Calculated properties

[DFT-PBEsol] NbIr3Al2 (P4/mmm): lowest optical phonon at the zone centre (negative if imaginary) = 94.89 cm⁻¹
[DFT-PBEsol] orthorhombic Fe₅Ir (Amm2) (remark: doubtful): density of states within about 0.2 eV of the Fermi level = 1.095 states/eV per atom, spin polarisation near the Fermi level = 0.42 %, largest spin moment on one atom = 1.225 μB
[DFT-PBEsol] orthorhombic Y₂Ga₄ScAlN₈ (Amm2), -3% uniaxial strain along [001]: volume = 12.9 Å³ per atom
[DFT-PBEsol] cubic TiFe₄Zn (F4̄3m), +1.6% biaxial strain in the (110) plane (remark: doubtful): density of states within about 0.2 eV of the Fermi level = 0.635 states/eV per atom, spin polarisation near the Fermi level = 8.73 %, largest spin moment on one atom = 1.630 μB, energy relative to the unstrained cell = 6.259 meV/atom, mean in-plane stress, positive in tension = 5.569 GPa
[mBEEF] monoclinic WAg₂Ni₂ (C2/m), -3% biaxial strain in the (001) plane: density of states within about 0.2 eV of the Fermi level = 0.411 states/eV per atom
[HSE06+D3(BJ)] orthorhombic SbSe (Imm2), -4.5% biaxial strain in the (010) plane: theoretical band gap = 0.00 eV
[PET-MAD-S 1.6 (machine-learned potential)] tetragonal Ba₂In₇Sn (P4̄m2), -1% uniaxial strain along [110]: volume = 30.3 Å³ per atom
[rVV10] monoclinic C₇H₁₁NO₄ (P2₁), at 2 GPa: volume = 7.3 Å³ per atom [experimental value: C7H11NO4 (P21) at ambient pressure: volume 8.09 Å³/atom (100 K, diffraction)]
[DFT-PBEsol] tetragonal YSi₃ (I4/mmm): elastic constant C33 = 181.4 GPa, elastic constant C44 = 63.75 GPa, Poisson's ratio (Hill average) = 0.258, longitudinal speed of sound in a polycrystal = 6.424 km/s, transverse speed of sound in a polycrystal = 3.666 km/s, elastic Debye temperature = 470.5 K
[PET-MAD-S 1.6 (machine-learned potential)] tetragonal AuSn₄ (I4₁/a): volume = 26.1 Å³ per atom [experimental value: AuSn4 (Aea2): volume 24.84 Å³/atom (diffraction)]
[hybrid DFT (HSE06)] tetragonal HfCoIn₅ (P4/mmm): theoretical band gap = 0.00 eV
[HSE03] HfSe3 (Cmcm), -0.5% biaxial strain in the (010) plane: theoretical band gap = 0.67 eV [experimental value: unstrained HfSe3 (P21/m): band gap 1.02 eV]